Calculated properties

[vdW-DF-cx] Ge2AsS2 [C2/m]: formation energy = -0.1 eV/atom
[r2SCAN0] LaAsO4 (lanthanum arsenate) [P6222]: formation energy = -2.6 eV/atom; vs experimental value: LaAsO4 (P21/c): formation enthalpy = -1556.9 kJ/mol (298 K)
[DFT-r2SCAN] CaLaAgS3 [Pnma]: formation energy = -1.9 eV/atom
[DFT-r2SCAN] TaCu3Po4 [P-42m]: formation energy = 0.0 eV/atom
[DFT-r2SCAN] TlAgS [Pnma]: formation energy = -0.3 eV/atom; vs experimental value: formation enthalpy = -72.91 kJ/mol (298 K, EMF)
[r2SCAN+U] Cu2NiO3 [Pmmn]: formation energy = -0.9 eV/atom
[r2SCAN+rVV10] MgCd2Sb2 [P42/nmc]: formation energy = -0.2 eV/atom
[DFT-r2SCAN] ZnGaAsS [Pmm2]: formation energy = -0.6 eV/atom
[DFT-r2SCAN] Zr3NiAl2N [Fd-3m]: formation energy = -1.1 eV/atom
[DFT-r2SCAN] Ba2GdSbO6 [Fm-3m]: formation energy = -2.9 eV/atom
[HSEsol] AuSi2AsP2 [Cmc21]: formation energy = -0.1 eV/atom
[DFT-r2SCAN] CaLa2Cu2ZnSb4 [I-42d]: formation energy = -0.8 eV/atom
[DFT-r2SCAN] ZnCoRhO4 [P4122]: formation energy = -1.3 eV/atom
[optB86b-vdW] PdPb2Bi2 [P4/nmm]: formation energy = -0.1 eV/atom
[r2SCAN+rVV10] KNaSb2Se4 [P-1]: formation energy = -0.8 eV/atom
[DFT-r2SCAN] V4O9 [Pnma]: formation energy = -2.6 eV/atom